Calculated properties

Q: What does DFT (PBEsol) give for CoFe in Pm-3m (-2% uniaxial strain along [111])?
A: The magnetization M is 2.20 μB per atom.
Experiment gives CoFe (Pm-3m) a net moment of 2.42 μB/atom (at room temperature, by vibrating sample magnetometry, on an annealed powder).

Q: What does MACE-MPA-0 (machine-learned potential) give for PbCaO$_{2}$ in P$\bar{6}$m2?
A: The arithmetic mean of the Voigt and Reuss shear moduli is 29.51 GPa, the polycrystalline Young's modulus (Hill) is 80.33 GPa, the C$_{11}$ is 139.5 GPa, the C$_{12}$ is 91.41 GPa, the C$_{13}$ is 46.14 GPa and the C$_{33}$ is 222.6 GPa.

Task: estimate the DFT (PBEsol) result for GaP in R$\bar{3}$m ((11$\bar{2}$0)-plane biaxial strain: +1%).
Answer: V/N 20.5 Å3/atom
As measured, unstrained GaP (F-43m) has a volume of 20.24 Å³/atom (diffraction).

Task: estimate the SevenNet-0 (machine-learned potential) result for CoNi$_{2}$Si$_{6}$ in P$\bar{3}$m1 (uniaxial [0001] strain of +2.4%, laterally clamped).
Answer: strain energy per atom 4.185 meV atom⁻¹ and axial stress under uniaxial loading (tensile positive) 4.229 GPa

Task: estimate the DFT (PBEsol) result for CuAsTe$_{2}$ in P$\bar{4}$m2.
Answer: V/N 27.8 Å3/atom

Task: estimate the MACE-MPA-0 (machine-learned potential) result for Ga4P3N in Amm2.
Answer: V/N 18.4 Å3/atom

Task: estimate the PBE+SOC result for ordered Si$_{0.5}$Sn$_{0.5}$ in P3m1.
Answer: calculated energy band gap 0.00 eV

Q: What does r2SCANh give for Sc2PbSe4 in Pnma (on the lattice of Sc2PbS4)?
A: The calculated minimum direct band gap is 2.076 eV.

Task: estimate the DFT (PBEsol) result for a nanosheet of Sc$_{2}$PCl$_{2}$I (-1.5% in-plane biaxial strain).
Answer: electron affinity 3.82 eV

Q: What does DFT (PBE) give for PdMnO$_{2}$ in P4/mmm?
A: The magnetization M is 0.00 μB per atom.

Task: estimate the rSCAN result for calcite-type FeBO$_{3}$ ((0001)-layered antiferromagnetic order) (remark: doubtful: it includes the strain energy of another functional's geometry).
Answer: E − E$_{FM}$ (reference started ferromagnetic) -175.6 meV per Fe atom

Q: What does WC give for L12 Fe$_{3}$Al (ferromagnetic configuration)?
A: The magnetization M is 1.68 μB per atom.
Experiment gives Fe3Al (Fm-3m) a saturation moment per atom of 1.3 μB.

Q: What does DFT (PBEsol) give for rock-salt HfN in Fm-3m?
A: The calculated density is 14.12 g cm⁻³, the unit-cell parameter a is 4.490 angstrom and the ⟨d$_{NN}$⟩ (Hf site, 6-fold coordination) is 2.245 angstrom.
Experiment gives it a density of 13.8 g/cm³ and a = 4.518 Å (fcc).

Q: What does DFT (PBE) give for L10 CoPt in P4/mmm ((100)-layered antiferromagnetic order) (remark: doubtful: it includes the strain energy of another functional's geometry)?
A: The energy relative to the ferromagnetically initialized state is 109.2 meV per Co atom.

Task: estimate the EAM (force field) result for TiPt$_{3}$Al$_{8}$ in C222 (remark: doubtful: it relaxed to a cell whose proportions differ from the given one's by over 8%; without LO-TO splitting).
Answer: ω$_{max}$(Γ) 309 cm^-1

Q: What does DFT (PBEsol) give for In$_{2}$NAs in R3m (uniaxial strain ε = +1% along [0001])?
A: The V/N is 21.3 Å3/atom.

Q: What does DFT (r2SCAN) give for Na2PtO2 in Immm (+1% uniaxial strain along [001])?
A: The V/N is 13.6 Å3/atom.
In the lab, unstrained Na2PtO2 (Immm) shows a volume of 13.71 Å³/atom (diffraction).

Task: estimate the PET-OMAD-S (machine-learned potential) result for hcp Rh in P6$_{3}$/mmc.
Answer: V/N 13.5 Å3/atom
Measurements on Rh (Fm-3m) find a volume of 13.75 Å³/atom (diffraction).

Q: What does TPSS give for ordered W$_{0.25}$Mo$_{0.75}$S$_{2}$ in P$\bar{6}$m2 ((0001)-plane biaxial strain: -0.8%) (remark: doubtful: it includes the strain energy of another functional's geometry)?
A: The strain energy per atom is -4.085 meV atom⁻¹.

Q: What does DFT (PBEsol) give for InCuO in Cmme?
A: The electronic DOS in a window of about ±0.4 eV centered on the Fermi energy is 0.145 states/eV per atom.

Task: estimate the rSCAN result for Ti$_{2}$PdZn in P4/mmm.
Answer: V/N 15.4 Å3/atom

Q: What does DFT (PBE) give for InNO$_{4}$ in P3$_{2}$21?
A: The unit-cell parameter a is 4.435 angstrom, the lattice parameter c is 11.03 angstrom, the calculated density is 5.112 g cm⁻³, the avg. NN distance r$_{NN}$ is 1.521 angstrom, the shortest N–X distance (X in the first shell) is 1.376 angstrom and the longest N bond length in the first coordination shell is 1.397 angstrom.

Q: What does DFT-LDA give for CuInSiO4 in I212121 (at 3 GPa)?
A: The electronic DOS in a window of about ±0.4 eV centered on the Fermi energy is 0.305 states/eV per atom.

Q: What does HSEsol give for LiCuI$_{2}$ in Pmn2$_{1}$?
A: The calculated minimum direct band gap is 3.383 eV.